| Compound | Symmetry | Case | Functional | Remark | Result | observed |
|---|---|---|---|---|---|---|
| MnP-type nickel monosilicide | Pnma, No. 62 | - | r2SCAN | - | mean atomic volume 11.9 Å³ per atom | volume = 12.10 Å³/atom (diffraction) |
| ordered Nb0.5Ta0.5Mo | Fm-3m, No. 225 | - | LDA | - | DOS within ~0.2 eV of EF 0.584 states/eV per atom | - |
| Sn2PbSi5 | Cmm2 | - | r2SCAN | - | mean atomic volume 25.6 Å³ per atom | - |
| ReCa2LiO6 | Fm-3m, No. 225 | - | r2SCAN | - | νH 0.269; speed of sound (longitudinal, polycrystalline) 6.021 km s⁻¹; transverse sound velocity vt of the polycrystalline aggregate 3.386 km s⁻¹; elastic-constant Debye temperature TD 500.9 K | - |
| MoZr2HfO8 | P-4m2, No. 115 | - | r2SCAN | - | maximum spin magnetic moment on a single atom 1.750 μ_B | - |
| trirutile-type lithium hexafluorotitanate | - | -4.5% isotropic strain within the (001) plane | PBE | without LO-TO splitting | ω_max(Γ) 700 cm⁻¹ | - |
| Sn3Ge4Si5 | P3m1 | -1% biaxial strain in the (0001) plane | GFN1-xTB (tight binding) | - | mean atomic volume 25.0 Å³ per atom | - |
| Li2CSe3 | P6_3/mcm, No. 193 | - | MACE-MPA-0 (machine-learned potential) | doubtful: it relaxed to a cell whose proportions differ from the given one's by over 8% | c44 13.54 GPa; νH 0.293; speed of sound (longitudinal, polycrystalline) 3.679 km s⁻¹; transverse sound velocity vt of the polycrystalline aggregate 1.990 km s⁻¹; elastic-constant Debye temperature TD 247.2 K | - |
| AlIn2Sc2N5 | R3m, No. 160 | - | MACE-MPA-0 (machine-learned potential) | - | lowest zone-center optical phonon frequency (negative if imaginary) 74.05 cm⁻¹ | - |
| PbSiP2 | R3m, No. 160 | P = 3 GPa | LDA | - | mean atomic volume 23.2 Å³ per atom | - |
| hafnium diselenide (HfSe2) | Fm-3m, No. 225 | - | PBEsol | - | theoretical density 8.259 g/cc; average nearest-neighbor distance 2.801 Å; a 6.468 Å; average Se-site bond length (4 nearest neighbors) 2.801 Å | HfSe2 (P-3m1): density = 7.46 g/cm³ |
| AsNbO4 | Cmmm, No. 65 | - | PET-OMat-S (machine-learned potential) | - | lowest zone-center optical phonon frequency (negative if imaginary) -240.6 cm⁻¹ | - |
| Ni2PtCoSi4 | Pm, No. 6 | +1% isotropic strain within the (001) plane | r2SCAN | - | mean atomic volume 12.7 Å³ per atom | - |
| ordered Sn2.5Ge0.5C2 | R3m, No. 160 | - | PBEsol | - | enthalpy of formation 0.76 eV per atom | - |
| TiZrBa2O6 | Pmm2, No. 25 | -2.25% isotropic strain within the (001) plane | AM05 | doubtful: it includes the strain energy of another functional's geometry | total energy per atom referenced to zero strain 3.481 meV per atom | - |
| Cs2Sn2Cl3Br3 | Pmmm | - | PBE+D3 | - | hole effective mass mh* harmonically averaged over directions 0.063 m0; relative energy vs. P-4m2 ordering -2.685 meV per atom | - |
| Ti2SnPb3O9 | Pmm2, No. 25 | - | r2SCAN0 | - | calculated direct gap Eg,dir 4.210 eV | - |
| Ga2In3SbN6 | P3m1, No. 156 | - | PET-OMAD-S (machine-learned potential) | - | lowest zone-center optical phonon frequency (negative if imaginary) -31.69 cm⁻¹ | - |
| AlNaHg2As2 | Ibam, No. 72 | - | r2SCAN | - | enthalpy of formation -0.21 eV per atom | - |
| Ti2ZrPb3O9 | P4mm, No. 99 | +2% isotropic strain within the (001) plane | SevenNet-l3i5 (machine-learned potential) | doubtful: it relaxed to a cell whose proportions differ from the given one's by over 8% | mean atomic volume 14.1 Å³ per atom | - |
| indium monoselenide (InSe) | - | atomically thin sheet | MACE-MPA-0 (machine-learned potential) | without LO-TO splitting | ω_max(Γ) 213 cm⁻¹ | - |
| ordered GaSe0.5S0.5 | P-6m2, No. 187 | - | PBE+D3(BJ) | - | a 3.695 Å; c-axis lattice parameter 15.64 Å; theoretical density 4.497 g/cc; average nearest-neighbor distance 2.417 Å; shortest Se nearest-neighbour distance 2.459 Å; longest Se–neighbour distance in the first coordination sphere 2.459 Å | - |
| ordered Ge0.5Si0.5C | P-6m2, No. 187 | - | r2SCAN+rVV10 | - | enthalpy of formation 0.52 eV per atom | - |
| NdAuPb | P63/mmc | - | r2SCAN+D3(BJ) | doubtful: it includes the strain energy of another functional's geometry | E − E(P63mc) 58.87 meV per atom | - |
| M-yttrium tantalate | - | - | HSE03 | - | calculated bandgap 5.40 eV | optical gap = 5.0 eV (single crystal, absorption edge from Tauc plots of polarized transmittance) |
| ordered Cd0.25Zn0.75S | P3m1, No. 156 | - | HSE06@PBE | - | calculated direct gap Eg,dir 2.692 eV | Cd0.25Zn0.75S (alloy, P63mc): band gap = 3.2 eV (film, optical absorption) |
| cubic Heusler GaMnNi2 | - | uniaxial strain ε = +0.75% along [111] | SevenNet-0 (machine-learned potential) | - | total energy per atom referenced to zero strain 0.357 meV per atom; longitudinal stress in uniaxial tension (+) or compression (−) 1.233 GPa | - |
| Nb2TaN3 | P-3m1, No. 164 | P = 2.5 GPa | vdW-DF | - | DOS within ~0.2 eV of EF 0.452 states/eV per atom | - |
| rock-salt LiCl | Fm-3m | - | LDA | without LO-TO splitting | ω_max(Γ) 230 cm⁻¹ | LiCl (Fm-3m): highest zone-centre phonon = 201 cm⁻¹ (film, far-infrared transmission) |
| trilithium phosphate (Li3PO4) | I4/mmm, No. 139 | - | PBEsol | without LO-TO splitting | ω_max(Γ) 976 cm⁻¹ | Li3PO4 (Pnma): highest zone-centre phonon = 1153 cm⁻¹ (powder, infrared absorption) |
| Sb2As2Se3Te3 | Pm, No. 6 | uniaxial strain ε = -2.4% along [100] | PBE+D3(BJ) | - | a 11.14 Å; lattice constant b 4.006 Å; c-axis lattice parameter 12.34 Å; theoretical density 6.107 g/cc; average nearest-neighbor distance 2.682 Å; shortest Te nearest-neighbour distance 2.630 Å | - |
| GaB2N2P | P3m1, No. 156 | - | TASK | - | hole effective mass mh* harmonically averaged over directions 0.322 m0 | - |